Compound & Symmetry & Case & Functional & Remark & Result & expt. \\
\hline
ordered SnS$_{1.75}$Se$_{0.25}$ & P3m1 & uniaxially strained by +4.5% along [0001] & r2SCAN+D3(BJ) & - & electron effective mass 0.40 mₑ & - \\
In8Se5S3 & Pm & - & r2SCAN+rVV10 & - & calculated minimum direct band gap 0.905 eV & - \\
AgScPt$_{3}$O$_{8}$ (silver scandium platinum oxide) & R3m & - & DFT (PBE) & doubtful: it includes the strain energy of another functional's geometry & heat of formation -0.97 eV/atom & - \\
LiAlO2 & R3m & - & DFT (r2SCAN) & - & heat of formation -2.82 eV/atom & LiAlO2 (phase not stated): formation enthalpy = -284.5 kcal/mol \\
Ag$_{2}$CoSnO$_{4}$ (silver cobalt tin oxide) & C2/m & antiferromagnetic order between adjacent (010) planes & DFT (PBE) & - & max. atomic spin moment m$_{s}$ 2.501 μB; E − E(FM start) -2.38 meV per Co atom & - \\
3R-MoS$_{2}$ & R3m & +0.5% (0001) biaxial strain & GW (G0W0@PBEsol) & - & calculated band-gap energy 1.11 eV & - \\
intermetallic TaAg & Cmmm & - & EAM (force field) & - & lowest ω$_{opt}$(Γ) (< 0 if imaginary) 44.81 1/cm & - \\
ordered Ge$_{0.5}$Si$_{0.5}$O$_{2}$ & C2 & -2.4% (001) biaxial strain & DFT (PBE) & - & V/N 15.5 Å3/atom & - \\
rutile TiO2 & P42/mnm & -1.6% uniaxial strain along [001] & GW (G0W0@PBE) & - & calculated minimum direct band gap 3.172 eV & unstrained TiO2 (rutile, P42/mnm): smallest direct gap = 3.2 eV \\
In2Ga3N2As3 & Imm2 & - & DFT (PBE) & - & calculated density 5.664 g/cm3; average nearest-neighbor distance ⟨d$_{NN}$⟩ 2.320 Å; unit-cell parameter a 3.880 Å; length of lattice vector b 3.885 Å; c-axis length 26.90 Å; ⟨d⟩ from the N site to its 4 NNs 2.195 Å & - \\
H2CdO2 & - & sheet & DFT (r2SCAN) & - & lowest ω$_{opt}$(Γ) (< 0 if imaginary) 227.2 1/cm & - \\
ordered Ga$_{0.75}$Al$_{0.25}$As$_{0.75}$Sb$_{0.25}$ & P3m1 & - & DFT (PBEsol) & doubtful & elastic stiffness c44 28.46 GPa; Poisson's ratio (Voigt–Reuss–Hill average) 0.305; H$_{V}$ (empirical estimate) 4.241 GPa; aggregate compressional wave velocity V$_{P}$ 4.488 km s⁻¹; transverse acoustic velocity v$_{T}$ in polycrystalline form 2.375 km s⁻¹; Debye temperature from elastic constants 272.9 K & - \\
CdSnO$_{2}$ (cadmium tin oxide) & P4mm & pressure: 2 GPa & rev-vdW-DF2 & - & V/N 16.3 Å3/atom & - \\
TiSi$_{2}$O$_{6}$ & C2 & -1.6% (001) biaxial strain & DFT (PBEsol) & - & maximum first-shell Si–neighbour separation r$_{max}$ 1.630 Å; strain perpendicular to the (001) plane 0.066 % & - \\
orthorhombic Ag$_{2}$SO$_{4}$ & - & -1% (100) biaxial strain & DFT (r2SCAN) & - & calculated minimum direct band gap 1.938 eV & - \\
ordered Mg$_{0.75}$Hg$_{0.25}$S$_{0.25}$Te$_{0.75}$ & Pmm2 & - & DFT (PBEsol) & - & electron effective mass 0.15 mₑ & - \\
rock-salt LaS & - & - & DFT (PBEsol) & without LO-TO splitting & maximum zone-center phonon frequency (no LO-TO splitting) 268 1/cm & - \\
Cu6GaSn & Pmm2 & -0.8% biaxial strain in the (001) plane & DFT (PBEsol) & - & energy difference ΔE with respect to the unstrained lattice 1.116 meV/atom; average in-plane stress (tensile positive) -1.585 GPa & - \\
ordered Sn$_{0.25}$Si$_{0.75}$O$_{2}$ & C2/m & -3% (010) biaxial strain & DFT (PBE) & - & V/N 8.7 Å3/atom & - \\
hexagonal RbMgF$_{3}$ & - & - & DFT (PBEsol) & - & unit-cell parameter a 5.830 Å; c-axis length 14.23 Å; calculated density 3.967 g/cm3; average nearest-neighbor distance ⟨d$_{NN}$⟩ 2.177 Å; distance from rubidium to the closest atom in its first coordination shell 2.866 Å; maximum first-shell Rb–neighbour separation r$_{max}$ 3.043 Å & a = 5.837, c = 14.209 Å (6-layer polytype, single crystal, 301 K, single-crystal X-ray diffraction) \\
HgBa$_{2}$Ca$_{2}$Mn$_{3}$O$_{8}$ & P4/mmm & - & DFT (LDA) & - & heat of formation -2.47 eV/atom & - \\
PbSi$_{7}$C$_{8}$ & Pm & - & PET-OMAD-S+D3(BJ) (machine-learned potential) & - & lowest ω$_{opt}$(Γ) (< 0 if imaginary) 79.53 1/cm & - \\
Eu$_{2}$Si$_{5}$N$_{8}$ & Pmn2$_{1}$ & - & PBE+U & - & heat of formation -1.38 eV/atom & - \\
intermetallic Ag$_{3}$Mo & Fm$\bar{3}$m & - & DFT (PBEsol) & not the ground state & V/N 16.4 Å3/atom & - \\